DFT results

With DFT-PBEsol, we obtain for Ru2PtNi (P4mm) (-1.2% biaxial strain in the (001) plane) an average volume per atom of 12.9 Å³/atom.
With DFT (LDA), we obtain for beta-SnTe an average volume per atom of 30.4 Å³/atom. Experimentally, it has a volume of 31.45 Å³/atom (diffraction).